{"formula": "strontium scandate (SrSc2O4)", "sg": "Fd-3m, #227", "xc": "HSE06+BSE", "binding energy of the first direct exciton [eV]": 0.937, "lowest optically allowed excitonic transition energy [eV]": 4.821, "BSE refractive index at 589 nm": 1.998}
{"formula": "ZrSn2O6", "sg": "P-31m, #162", "case": "on the lattice of ZrGe2O6", "xc": "GGA-PBEsol", "calculated lowest direct bandgap [eV]": 4.931}
{"formula": "W2IrNi", "sg": "Pmm2, #25", "xc": "optB86b-vdW", "formation energy per atom [eV/atom]": -0.13}
{"formula": "Zr2TiOs3", "sg": "P-3m1, #164", "xc": "GGA-PBEsol", "incompressibility [GPa]": 236}
{"formula": "Sr3In4O9", "sg": "R3, #146", "xc": "SevenNet-0 (machine-learned potential)", "cell volume per atom [Å³ per atom]": 15.2}
{"formula": "MoSnS4", "sg": "I-4, #82", "xc": "GGA-PBEsol", "remark": "without LO-TO splitting", "highest Γ-point phonon frequency [1/cm]": 433}
{"formula": "Zn5SSe3Te", "sg": "Imm2", "xc": "PET-OMat-S (machine-learned potential)", "incompressibility [GPa]": 55}
{"formula": "2H-tungsten(IV) selenide", "case": "+4.5% shear strain between [1-100] and [11-20]", "xc": "SevenNet-l3i5+D3(BJ) (machine-learned potential)", "strain energy [meV/atom]": 5.280, "tangential stress [GPa]": 1.876}
{"formula": "Pb2ZnO2BrCl", "sg": "Cm", "xc": "LDA", "calculated energy gap [eV]": 2.14}
{"formula": "Pt2RhZn", "sg": "Pmm2, #25", "xc": "rSCAN", "DOS within ~0.2 eV of EF [states/eV per atom]": 1.192, "mean carrier speed at the Fermi energy [10⁵ m/s]": 2.642}
{"formula": "Ru3PtAl4", "sg": "Pmmm, #47", "xc": "r2SCAN+rVV10", "remark": "doubtful: it includes the strain energy of another functional's geometry", "formation energy per atom [eV/atom]": -0.89}
{"formula": "Pt2IBr3", "sg": "P1, #1", "case": "-1% biaxial strain in the (001) plane", "xc": "MVS", "calculated lowest direct bandgap [eV]": 2.004}
{"formula": "HfRh2Zn", "sg": "P4/mmm, #123", "xc": "r²SCAN", "mass per unit volume [g/cm³]": 12.44, "avg. NN distance rNN [Å]": 2.702, "lattice parameter a [Å]": 4.206, "length of lattice vector c [Å]": 3.394, "mean bond length between the Rh site and its 12 nearest neighbours [Å]": 2.793}
{"formula": "CaGa2O4", "sg": "Fd-3m", "xc": "PET-MAD-S 1.6 (machine-learned potential)", "incompressibility [GPa]": 160}
{"formula": "zinc telluride (ZnTe)", "sg": "P63mc, #186", "case": "at 2 GPa", "xc": "evGW0@r2SCAN", "calculated lowest direct bandgap [eV]": 2.761, "observed": "ZnTe (F-43m) at ambient pressure: band gap = 2.26 eV"}
{"formula": "zinc-blende beryllium sulphide", "sg": "F-43m, #216", "xc": "sX-LDA", "calculated lowest direct bandgap [eV]": 6.497}